Simulation summary

Experimentally, unstrained ScCuO2 (R-3m) has a volume of 12.75 Å³/atom (diffraction). Calculations on delafossite ScCuO2 (R-3m) (+0.5% biaxial strain in the (11-20) plane) with rigid-ion Morse (force field) yield a volume of 13 Å³ per atom. Experimentally, AgTiF6 (P-1) has a volume of 14.10 Å³/atom (diffraction). With DFT (PBEsol), we obtain for AgTiF$_{6}$ (P$\bar{1}$) a volume of 15 Å³ per atom. Calculations on SnGaHf$_{4}$N$_{2}$ (P$\bar{6}$m2) with MACE-MPA-0 (machine-learned potential) yield a volume of 16 Å³ per atom. Calculations on VLiSeS$_{2}$ (Cm) with HSE06 hybrid DFT yield a volume of 24 Å³ per atom. Calculations on NbPb$_{2}$O$_{4}$ (I4/mmm) with r2SCAN meta-GGA (remark: doubtful: two programs disagree under PBEsol) yield a volume of 15 Å³ per atom. Calculations on MgAs$_{2}$ (Pna2$_{1}$) with r2SCAN meta-GGA yield a volume of 27 Å³ per atom. With DFT (PBEsol), we obtain for GaPd$_{2}$Pt (Fmmm) a volume of 15 Å³ per atom. Calculations on ordered Sn$_{0.25}$Si$_{0.75}$ (P$\bar{3}$m1) (at 1.5 GPa) with PET-OMat-S (machine-learned potential) yield a volume of 23 Å³ per atom. With BEEF-vdW, we obtain for SnRhZrLi (F$\bar{4}$3m) a volume of 17 Å³ per atom. With r2SCAN+D3(BJ), we obtain for GaAuMg$_{2}$Se$_{4}$ (I$\bar{4}$2m) (at 4 GPa) a volume of 23 Å³ per atom. With r2SCAN meta-GGA, we obtain for ZnAu$_{2}$CaSr (Imm2) a volume of 25 Å³ per atom. Calculations on V2LuYSe8 (I-4) with SevenNet-l3i5 (machine-learned potential) yield a volume of 24 Å³ per atom. With PET-OMat-S (machine-learned potential), we obtain for BaYCuSe3 (Cmcm) a volume of 26 Å³ per atom. With HSE12, we obtain for Mn2PtGe (P4/mmm) (-1.2% uniaxial strain along [100]) a volume of 16 Å³ per atom. Calculations on AlCuRh$_{2}$ (P4/mmm) with r2SCAN meta-GGA yield a volume of 13 Å³ per atom. With DFT (PBEsol), we obtain for ordered In$_{0.5}$Ga$_{0.5}$N (P$\bar{4}$m2) (+2% biaxial strain in the (100) plane) a volume of 14 Å³ per atom. Calculations on Mg2Y3In (P-3m1) with r2SCAN-L yield a volume of 27 Å³ per atom. Experimentally, Na2NiO2 (Cmc21) has a volume of 11.84 Å³/atom (diffraction). Calculations on Na2NiO2 (P-3m1) with PBEsol+U (remark: doubtful) yield a volume of 14 Å³ per atom. With HSE06 hybrid DFT, we obtain for GaAlInAs$_{2}$Sb (Cm) a volume of 27 Å³ per atom. With DFT-LDA, we obtain for SrAl2S4 (I422) (-0.8% biaxial strain in the (110) plane) a volume of 22 Å³ per atom. Calculations on Mg2TaCu (I4/mmm) with r2SCAN+SOC yield a volume of 17 Å³ per atom. With TM, we obtain for MoTaSiC$_{3}$ (P3m1) a volume of 12 Å³ per atom. With DFT (PBEsol), we obtain for BSi2P (I-42d) a volume of 15 Å³ per atom. With r2SCAN+rVV10, we obtain for TaNbPt (Fmmm) a volume of 17 Å³ per atom. Experimentally, Li2Ga (Cmcm) has a volume of 15.83 Å³/atom (diffraction). With r2SCAN meta-GGA, we obtain for Li2Ga (Cmcm) a volume of 15 Å³ per atom. Calculations on ordered AlP$_{0.5}$Sb$_{0.5}$ (P3m1) with SCAN yield a volume of 25 Å³ per atom. With r2SCAN meta-GGA, we obtain for ordered In$_{0.2}$Ga$_{0.4}$Al$_{0.4}$N (I$\bar{4}$m2) a volume of 12 Å³ per atom. Calculations on Ti2TaVC4 (P2/m) with optB88-vdW yield a volume of 10 Å³ per atom. Calculations on Rb2AgAsF6 (Fm-3m) with DFT (PBEsol) yield a volume of 17 Å³ per atom. Calculations on AlCuMg$_{2}$Se$_{4}$ (I$\bar{4}$2m) (-1.5% biaxial strain in the (100) plane) with SOGGA yield a volume of 23 Å³ per atom. With DFT-LDA, we obtain for ordered Hf$_{0.5}$Ti$_{0.5}$SeTe (P3m1) (+2% biaxial strain in the (0001) plane) a volume of 25 Å³ per atom. Calculations on GaTi$_{2}$Ge$_{3}$ (Amm2) (+0.8% biaxial strain in the (001) plane) with HSE06 hybrid DFT yield a volume of 16 Å³ per atom.